- cubic CdLi2Pd (space group Fm-3m), V_{Li}^0 center, 32-atom cell: PW91 DOS near E_F (about ±0.4 eV) 0.316 states/eV per atom
- rhombohedral SSeZn2 (space group R3m), Bi_{Se} center, 14.3% Bi: PBEsol unit cell dimension a 3.899 Å, length of lattice vector c 19.39 Å, mean dopant-site bond length (CN = 4) 2.603 Å, volume change per atom 2.277 %
- WCrSi4 (space group C2/m): PBE DOS near E_F (about ±0.2 eV) 0.123 states/eV per atom
- zinc-blende ZnS(110) slab (space group F-43m), 7.6 Å film: r2SCAN+rVV10 ionization potential 6.33 eV; vs lab value: ionisation energy 7.5 eV ((110) face, photoemission)